Simulation summary

With PBEsol, we obtain for Pd1 S2 Ti1 (R-3m) (remark: without LO-TO splitting) a highest Γ-point phonon frequency of 468 cm⁻¹.
Calculations on Cd2 In1 Pt1 (P4/mmm) with MACE-MPA-0 (machine-learned potential) yield a bulk modulus B_0 of 87 GPa.
Calculations on Y4Ge2BrCl3 (Cm) with HSE06+D3(BJ) yield an average volume per atom of 26.0 Å³/atom.
With HSE06, we obtain for Ga1 Mg2 N4 P1 (Pmn21) (-0.8% biaxial strain in the (001) plane) a calculated bandgap energy of 4.16 eV.
Calculations on Mo4 Nb3 Ta1 (Pmmm) with PBEsol yield a G_H of 88.69 GPa, a polycrystalline Young's modulus (Hill) of 236.5 GPa, a Hill-averaged Poisson ratio of 0.334, a polycrystalline P-wave velocity of 5.750 km s⁻¹, a transverse sound velocity v_t of the polycrystalline aggregate of 2.874 km s⁻¹ and a θ_D from the mean sound velocity of 378.5 K.
With PET-OMat-S (machine-learned potential), we obtain for Ga1 In1 O4 Zn1 (R3m) (+1.5% uniaxial strain along [1-100]) an E_strain of 1.250 meV per atom and an applied uniaxial stress (σ > 0 for tension) of 2.219 GPa.
With SevenNet-0 (machine-learned potential), we obtain for L21 Co2FeAl (-1% biaxial strain in the (001) plane) (remark: without LO-TO splitting) a highest Γ-point phonon frequency of 318 cm⁻¹.
With LDA, we obtain for Si2 Ta3 Zr1 (Fmm2) an electronic density of states near the Fermi level (within about 0.2 eV) of 0.603 states/eV per atom.
Calculations on Ag1 K1 Rb1 Sb1 (Ama2) with WC yield a calculated bandgap energy of 1.16 eV.
Calculations on F4 Li1 Rh1 (Cmmm) (-1.2% uniaxial strain along [010]) with HSE06 yield a d_max from F to its first coordination shell of 2.201 Å and an average strain perpendicular to the loading direction of 0.122 %.
Calculations on Au3 Nb1 S3 Te1 (R3m) with WC yield an orientationally averaged effective hole mass (harmonic average) of 0.468 m0.
Calculations on F1 I2 La1 (P63/mmc) with CAM-B3LYP yield a calculated bandgap energy of 6.67 eV.
With LDA, we obtain for Cl2 I2 Li1 Na3 (C2) (remark: doubtful: it includes the strain energy of another functional's geometry) an excess enthalpy over a mechanical mixture of I-42d Li2ClI and I-42d Na2ClI of -1.345 meV per atom.
With WC, we obtain for Bi3 Ca2 (C2/m) an electronic density of states near the Fermi level (within about 0.4 eV) of 0.419 states/eV per atom.
With HSE06, we obtain for B6 Ga2 N5 P3 (P3m1) a calculated minimum direct band gap of 1.201 eV and an orientationally averaged effective hole mass (harmonic average) of 0.365 m0.
In the lab, BN (hexagonal (layered), P63/mmc) shows a smallest direct gap of 6.42 eV (film, 300 K, photocurrent excitation spectroscopy). With RS-DDH, we obtain for h-BN (P63/mmc) (+1.5% uniaxial strain along [1-100], other dimensions held) a calculated minimum direct band gap of 6.732 eV.